ScCsS$_{2}$ (space group I$\bar{4}$2d, #122) by HSE06 -> cell volume per atom 34.1 Å³/atom
CuYS$_{2}$ (space group P2$_{1}$/c, #14) by r²SCAN -> incompressibility 87 GPa
ZnPtPdLi (space group I4/mmm, #139) by r²SCAN+rVV10 -> elastic shear modulus 62 GPa, Young's modulus 164 GPa
Hf$_{2}$Ba$_{3}$O$_{7}$ (space group I4/mmm, #139) by HSE06+D3 -> theoretical E$_{g}$ 1.50 eV
BiNaO$_{2}$ (space group Cc, #9) by HSE06 -> theoretical smallest direct gap 2.27 eV
CuNiEuP$_{2}$ (space group I$\bar{4}$m2, #119) by r²SCAN+U, with Eu²⁺ and U = 5 eV -> lowest-lying empty 4f level position calculated with r2SCAN + Hubbard U 8.7 eV, position of the highest occupied 4f level (r2SCAN+U) -1.2 eV
SrGe2 (space group P6/mmm) by PBE -> theoretical E$_{g}$ 0.00 eV
LiKSO$_{4}$ (space group P6$_{3}$, #173) by HSE06 -> enthalpy of formation -1.98 eV/atom
PbSe (space group C2/m, #12) by PBE -> cell volume per atom 32.7 Å³/atom [expt.: PbSe (Fm-3m): volume = 28.67 Å³/atom (298 K, diffraction)]
Li2CrVO4 (space group P4122) by r²SCAN -> largest atom-resolved magnetic moment 2.35 Bohr magnetons, μ$_{0M}$ 0.17 T, lowest energy among non-FM spin configurations, referenced to FM -79 meV per magnetic atom
Cl$_{2}$O$_{3}$ (space group P2$_{1}$, #4), start: r²SCAN by G0W0 from r²SCAN -> lowest direct r2SCAN+G0W0 bandgap 4.95 eV, r2SCAN-based G0W0 direct–fundamental gap difference 0.01 eV
WSr$_{2}$O$_{4}$F$_{2}$ (space group P$\bar{1}$, #2) by HSE06 -> theoretical smallest direct gap 6.51 eV
CoNi$_{3}$NaO$_{5}$ (space group P2/m, #10) by r²SCAN -> magnetic moment per atom 0.00 μB per atom
OsTh$_{5}$As$_{4}$ (space group P4/nmm, #129) by r²SCAN -> magnetic moment per atom 0.00 μB per atom
VAg$_{3}$S$_{4}$ (space group P$\bar{4}$3m, #215) by HSE06 -> theoretical E$_{g}$ 1.76 eV
AcBr$_{3}$ (space group P6$_{3}$/m, #176) by r²SCAN+rVV10 -> cell volume per atom 33.3 Å³/atom [expt.: volume = 33.06 Å³/atom (diffraction)]
Ti2BeP (space group Pmn21) by r²SCAN -> incompressibility 160 GPa
alpha-Zn$_{2}$BaAs$_{2}$ by r²SCAN+D3 -> cell volume per atom 22.7 Å³/atom [expt.: volume = 23.19 Å³/atom (diffraction)]
ordered NiSe$_{0.5}$S$_{0.5}$ (space group P$\bar{6}$m2, #187) by r²SCAN -> enthalpy of formation -0.40 eV/atom
RbMgNbO4 (space group P21/m) by r²SCAN+rVV10 -> magnetic moment per atom 0.00 μB per atom
Rb2SnO2F2 (space group I4/mmm) by DD-r²SCANH with spin-orbit coupling -> minimum direct energy gap less the fundamental gap with the dielectric-dependent hybrid DD-r²SCANH 1.00 eV
Ni$_{2}$HfSc (space group Fm$\bar{3}$m, #225) by r²SCAN -> mass density 9.03 g cm⁻³, atomisation energy per atom 5.35 eV/atom, electronic DOS g(E$_{F}$) 0.75 per eV per atom
hR24-WB3 (space group R-3m) by r²SCAN -> enthalpy of formation -0.31 eV/atom
CsLiPtSe3 (space group C2/m) by vdW-DF-cx -> magnetic moment per atom 0.00 μB per atom